{"formula": "WTiC₂", "sg": "P6̄m2", "xc": "PBE", "electronic density of states near the Fermi level (within about 0.2 eV) [states/eV per atom]": 0.375, "⟨vF⟩ [10⁵ m/s]": 6.021}
{"formula": "Sb", "sg": "Pm3̄m", "xc": "PBEsol", "volume per atom [Å³ per atom]": 28.7, "lab value": "volume 31.55 Å³/atom (diffraction)"}
{"formula": "CuGaW₂O₈", "sg": "C2/c", "case": "(100)-plane biaxial strain: +2%", "xc": "PET-MAD-S 1.6 (machine-learned potential)", "E_strained − E_unstrained [meV atom⁻¹]": 6.599, "half-trace of the in-plane stress tensor (compression negative) [GPa]": 4.795}
{"formula": "TaNO", "sg": "C2/m", "case": "+1% biaxial strain in the (001) plane", "xc": "PBEsol", "calculated smallest direct gap [eV]": 2.446, "lab value": "unstrained TaNO (C2/m): smallest direct gap 2.59 eV (powder, optical)"}
{"formula": "BaSrZr₂O₆", "sg": "Amm2", "xc": "PBEsol", "lowest q = 0 optical phonon frequency ν_opt (minus sign if imaginary) [1/cm]": -30.61}
{"formula": "NdFe6Te8", "sg": "R-3", "xc": "PBE", "formation enthalpy [eV atom⁻¹]": -0.42}
{"formula": "CoAl₂", "sg": "Cmmm", "xc": "LDA", "electronic density of states near the Fermi level (within about 0.2 eV) [states/eV per atom]": 0.417}
{"formula": "HfSSe", "case": "2D sheet, biaxial in-plane strain ε = +2.25%", "xc": "HSEsol", "remark": "doubtful", "VBM depth below vacuum [eV]": 6.34}
{"formula": "CaLaCo₃O₇", "sg": "P2₁", "xc": "PBE+U", "net spin moment [Bohr magnetons per atom]": 0.33}
{"formula": "Ti₂CoCu", "sg": "P4/mmm", "xc": "r²SCAN", "electronic density of states near the Fermi level (within about 0.2 eV) [states/eV per atom]": 1.084, "⟨vF⟩ [10⁵ m/s]": 2.617}
{"formula": "HfTiSi2", "sg": "P21/m", "case": "+2.4% biaxial strain in the (001) plane, other dimensions held", "xc": "r²SCAN", "remark": "doubtful", "E_strained − E_unstrained [meV atom⁻¹]": 20.05}
{"formula": "SrHfO₃", "sg": "R3m", "case": "keeping the SrTiO₃ lattice", "xc": "WC", "calculated energy band gap [eV]": 3.88, "lab value": "unstrained SrHfO3 (cubic perovskite, Pm-3m): band gap 6.1 eV"}
{"formula": "Ca6MnN5", "sg": "P63/mcm", "case": "spins alternating (0001) planes", "xc": "PBEsol", "calculated smallest direct gap [eV]": 0.839}
{"formula": "Y2ScInN4", "sg": "P2/m", "case": "-2.4% biaxial strain in the (001) plane", "xc": "PBEsol", "remark": "doubtful", "static dielectric constant": 52.1}
{"formula": "NbWTi₂O₈", "sg": "Pm", "xc": "PBE", "electronic density of states near the Fermi level (within about 0.4 eV) [states/eV per atom]": 0.423}
{"formula": "BaPbZr₂O₆", "sg": "P4/mmm", "case": "(001)-plane biaxial strain: -1%", "xc": "PBE", "lattice parameter along the a axis [Å]": 4.168, "c [Å]": 8.464, "density ρ [g/cm³]": 7.037, "mean nearest-neighbour (NN) spacing [Å]": 2.263, "smallest first-neighbour distance of lead [Å]": 2.947, "maximum distance from Pb to its first-shell neighbors [Å]": 2.963}
{"formula": "SiZr₃O₈", "sg": "Pmmm", "xc": "PBEsol", "calculated smallest direct gap [eV]": 1.431}
{"formula": "IrAu₃N", "sg": "Pm3̄m", "xc": "revPBE", "electronic density of states near the Fermi level (within about 0.2 eV) [states/eV per atom]": 0.824}
{"formula": "Ba3Lu2S6", "sg": "I4/mmm", "xc": "PBEsol", "density ρ [g/cm³]": 5.062, "mean nearest-neighbour (NN) spacing [Å]": 2.675, "lattice parameter along the a axis [Å]": 5.025, "c [Å]": 24.79, "average nearest-neighbor distance at the 5-coordinate Lu site [Å]": 2.544}
{"formula": "FePdB₂", "sg": "Amm2", "xc": "PBEsol", "electronic density of states near the Fermi level (within about 0.2 eV) [states/eV per atom]": 0.409, "⟨vF⟩ [10⁵ m/s]": 3.576, "spin polarization near EF [%]": -16.62, "maximum atom-resolved spin moment [μ_B]": 1.516}
{"formula": "Sr₂Hf₇O₁₆", "sg": "R3̄", "case": "(0001)-plane biaxial strain: -1.5%", "xc": "MACE-MPA-0 (machine-learned potential)", "volume per atom [Å³ per atom]": 12.5}
{"formula": "CrNbTe₄", "sg": "Cmmm", "xc": "MACE-MPA-0 (machine-learned potential)", "remark": "without LO-TO splitting", "top zone-centre optical mode [1/cm]": 183}
{"formula": "NbMoN₂", "sg": "P3̄m1", "case": "(101̄0)-plane biaxial strain: +1%", "xc": "PET-MAD-S 1.6 (machine-learned potential)", "volume per atom [Å³ per atom]": 10.5}
{"formula": "WMo₃S₈", "sg": "Pmm2", "case": "+5.4% shear, axes [100] and [010]", "xc": "GW (G₀W₀@PBE)", "calculated energy band gap [eV]": 1.16}
{"formula": "NaBiCl₄", "case": "2D sheet", "xc": "HSE06@PBE", "electron affinity χ [eV]": 4.37}
{"formula": "Cd₅S₄Te", "sg": "R3m", "case": "-0.75% axial strain in the [0001] direction", "xc": "SevenNet-0 (machine-learned potential)", "volume per atom [Å³ per atom]": 28.0}
{"formula": "HfTiSiGe", "sg": "Pmm2", "case": "at 6 GPa", "xc": "PBE", "electronic density of states near the Fermi level (within about 0.2 eV) [states/eV per atom]": 0.517}
{"formula": "beta-BiI", "sg": "C2/m", "case": "+1.5% axial strain in the [100] direction", "xc": "HSE06@PBE", "calculated smallest direct gap [eV]": 1.267, "lab value": "BiI (C2/m): band gap 0.12 eV (at 316 K, by angle-resolved photoemission, on a single crystal)"}
{"formula": "MgGeTi₂O₆", "sg": "R3", "xc": "r2SCANh", "calculated smallest direct gap [eV]": 2.973}
{"formula": "GeSi₃O₈", "sg": "C2", "case": "(100)-plane biaxial strain: +1%", "xc": "LDA", "volume per atom [Å³ per atom]": 14.0}
{"formula": "CdSc₂PbO₆", "sg": "P6̄m2", "xc": "MACE-MPA-0 (machine-learned potential)", "volume per atom [Å³ per atom]": 14.1}
{"formula": "Zr₂Al", "sg": "I4/mcm", "case": "(001)-plane biaxial strain: -1%", "xc": "PBEsol", "electronic density of states near the Fermi level (within about 0.2 eV) [states/eV per atom]": 1.054, "E_strained − E_unstrained [meV atom⁻¹]": 1.471, "half-trace of the in-plane stress tensor (compression negative) [GPa]": -1.331}